Simulation summary

HfZrVO6 (P3m1, trigonal) was studied in PW91, where its electronic DOS in a window of about ±0.2 eV centered on the Fermi energy equals 0.344 states/eV per atom, its spin polarisation near the Fermi level equals 100 % and its largest on-site spin moment equals 1.057 Bohr magnetons.
Within DFT (PBEsol), W3Mn3B4 (Amm2, orthorhombic) (+3% strain along [001], no Poisson relaxation) is found to have a net magnetization of 0.51 μB per atom.
SrCaRu2O6 (Imm2, orthorhombic) was studied in r2SCAN meta-GGA, where its net magnetization equals 0.40 μB per atom.
Within rVV10, VSnAs2Cl2 (P2/m, monoclinic) (at p = 2 GPa) is found to have an average volume per atom of 21.9 Å³/atom.
Within DFT (PBEsol), MgScSe2I (P2/m, monoclinic) is found to have a θD from elastic constants of 191.5 K.
magnesium aluminium oxide (Imma, orthorhombic) (biaxially strained by +2.4% in the (010) plane, cell otherwise fixed) was studied in rigid-ion Morse (force field), where its lowest optical-branch frequency at the BZ center (negative for an imaginary mode) equals 187.5 cm⁻¹.
GaSbP2 (P-4m2) was studied in DFT (PBEsol), where its lowest optical-branch frequency at the BZ center (negative for an imaginary mode) equals 37.98 cm⁻¹.
wurtzite indium monophosphide (P63mc, hexagonal) was studied in DFT (PBEsol), where its average volume per atom equals 25.4 Å³/atom. Measurements on InP (F-43m) find a volume of 25.03 Å³/atom (diffraction).